Computed values

formula & space group & system & method & remark & result & measured \\
\hline
In₂GaAlO₆ & Cm & +2.25% [100]/[010] shear strain & DFT-PBEsol & doubtful: the differences between the cells may be largely numerical noise or rounding & harmonic average of the effective mass of holes over crystal directions 6.707 m₀ & - \\
Ge₂SiN₄ & Imma & -3% (001) biaxial strain & DFT-PBE & - & harmonic average of the effective mass of holes over crystal directions 0.956 m₀; mean biaxial stress (tension positive) -14.37 GPa & - \\
Sc₄YN₅ & I4/mmm & - & DFT (r2SCAN) & - & harmonic average of the effective mass of holes over crystal directions 0.351 m₀ & - \\
Mo₂Se₃Te & Imm2 & +3% (010) biaxial strain & r2SCAN+rVV10 & - & harmonic average of the effective mass of holes over crystal directions 0.851 m₀ & - \\
orthorhombic perovskite BaPbO₃ & - & uniaxially strained by -1.5% along [100], zero transverse strain & DFT (LDA) & doubtful & harmonic average of the effective mass of holes over crystal directions 1.529 m₀ & - \\
GaSe & - & sheet & DFT-PBE & doubtful & harmonic average of the effective mass of holes over crystal directions 2.551 m₀ & - \\
cubic CsPbBr₃ & Pm3̄m & - & PW91 & - & harmonic average of the effective mass of holes over crystal directions 0.182 m₀ & CsPbBr3 (Pnma): hole mass 0.26 m_e (angle-resolved photoelectron spectroscopy) \\
GaAl₂N₃ & P6₃mc & - & DFT-PBEsol & - & harmonic average of the effective mass of holes over crystal directions 0.800 m₀ & - \\
ScYAl₂O₆ & P4/mmm & - & TPSS & - & harmonic average of the effective mass of holes over crystal directions 0.704 m₀ & - \\
NbFeP & F4̄3m & - & WC & - & harmonic average of the effective mass of holes over crystal directions 0.886 m₀ & - \\
Ti₂N₂O & Cmc2₁ & - & DFT-PBEsol & doubtful & harmonic average of the effective mass of holes over crystal directions 2.021 m₀ & - \\
In₂AlN₃ & P3m1 & - & DFT-PBEsol & - & harmonic average of the effective mass of holes over crystal directions 0.143 m₀; polycrystalline shear modulus in the Voigt-Reuss-Hill approximation 64.15 GPa; Young's modulus (Voigt–Reuss–Hill average) 168.7 GPa; C11 250.4 GPa; C12 101.4 GPa & - \\
YLuAl₂O₆ & P3̄m1 & - & DFT (r2SCAN) & - & harmonic average of the effective mass of holes over crystal directions 1.176 m₀ & - \\
Ba₄PbSn₅O₁₅ & P4/mmm & - & DFT-PBE & - & harmonic average of the effective mass of holes over crystal directions 1.821 m₀ & - \\
BaLaBiI₈ & C2 & - & DFT (LDA) & - & harmonic average of the effective mass of holes over crystal directions 0.806 m₀ & - \\
KScBr₄ & Cmmm & +4.5% [001]/[100] shear strain & DFT-PBE & - & harmonic average of the effective mass of holes over crystal directions 2.694 m₀; ΔE vs. the undeformed cell 3.667 meV/atom; τ_shear 0.708 GPa & - \\
InAlP₂ & P3m1 & - & DFT-PBEsol & - & harmonic average of the effective mass of holes over crystal directions 0.295 m₀ & - \\
MoSeTe & P3̄m1 & - & PBE+D3(BJ) & - & harmonic average of the effective mass of holes over crystal directions 1.113 m₀ & - \\
proustite (Ag₃AsS₃) & - & -2.4% (0001) biaxial strain & TPSS & - & harmonic average of the effective mass of holes over crystal directions 0.559 m₀ & - \\
BaSrTi₂O₆ & P4/mmm & +1.5% (100) biaxial strain & DFT-PBE & doubtful & harmonic average of the effective mass of holes over crystal directions 1.136 m₀ & - \\
RbClF₂ & R3̄m & - & DFT-PBEsol & - & harmonic average of the effective mass of holes over crystal directions 2.688 m₀ & - \\
Rb₂SnGeBr₆ & P4/mmm & at the lattice parameters of Rb₂SnGeI₆ & DFT-PBEsol & - & harmonic average of the effective mass of holes over crystal directions 0.123 m₀ & - \\
GeTiO4 & P-421m & - & DFT-PBEsol & - & harmonic average of the effective mass of holes over crystal directions 1.616 m₀ & - \\
SnGePCl & - & sheet, +0.75% biaxial strain in its plane & LAK & doubtful & harmonic average of the effective mass of holes over crystal directions 0.391 m₀ & - \\
Pb₂HfZrO₆ & I4mm & - & DFT (LDA) & - & harmonic average of the effective mass of holes over crystal directions 0.556 m₀ & - \\
CdBe4S5 & R3m & - & DFT-PBEsol & - & harmonic average of the effective mass of holes over crystal directions 0.712 m₀ & - \\
Ga₆Al₂P₇As & P3m1 & +1.5% (0001) biaxial strain & DFT (r2SCAN) & - & harmonic average of the effective mass of holes over crystal directions 0.331 m₀; ΔE vs. the undeformed cell 5.674 meV/atom; mean biaxial stress (tension positive) 2.933 GPa & - \\
Ga₃AlN₄ & Pm & uniaxially strained by +2.4% along [010], zero transverse strain & vdW-DF-C09 & - & harmonic average of the effective mass of holes over crystal directions 0.619 m₀ & - \\
WSe2 & - & sheet, +0.5% biaxial strain in its plane & DFT-PBEsol & - & harmonic average of the effective mass of holes over crystal directions 0.431 m₀; ΔE vs. the undeformed cell 0.693 meV/atom; average in-plane stress (tensile positive) 0.752 N/m & - \\
LuYTa2O8 & C2 & - & DFT-PBE & - & harmonic average of the effective mass of holes over crystal directions 1.821 m₀; polycrystalline shear modulus in the Voigt-Reuss-Hill approximation 68.24 GPa; Young's modulus (Voigt–Reuss–Hill average) 177.8 GPa & - \\
NaLiTa₂O₆ & R3 & - & DFT-PBEsol & - & harmonic average of the effective mass of holes over crystal directions 2.304 m₀ & - \\
CuInClBr & Amm2 & - & optB88-vdW & doubtful & harmonic average of the effective mass of holes over crystal directions 0.991 m₀ & - \\